As measured, PbO2 (P42/mnm) has a volume of 13.88 Å³/atom (diffraction). At the DFT-r2SCAN level, PbO$_{2}$ in Fm$\bar{3}$m, no. 225 shows a volume of 12.5 Å^3/atom.
According to r2SCAN+D4, telluronevskite (Bi$_{3}$TeSe$_{2}$) has a volume of 32.0 Å^3/atom.
According to r2SCAN+rVV10, K6Ti2S9 in P1 has a volume of 26.9 Å^3/atom.
As measured, BaAgSb (P63/mmc) has a volume of 30.99 Å³/atom (diffraction). According to DFT-r2SCAN, BaAgSb in P-6m2 has a volume of 31.9 Å^3/atom.
According to DFT-PBE, Os$_{2}$WSi in Pnma, no. 62 has a volume of 14.6 Å^3/atom.
According to DFT-r2SCAN, Ag$_{3}$Cl$_{2}$F$_{4}$ in C2/m, no. 12 has a volume of 18.2 Å^3/atom.
According to DFT-r2SCAN, Ca2Be2AsP3 in Pm has a volume of 17.6 Å^3/atom.
According to DFT-PBE, Li5OI3 in P4/mmm has a volume of 20.9 Å^3/atom.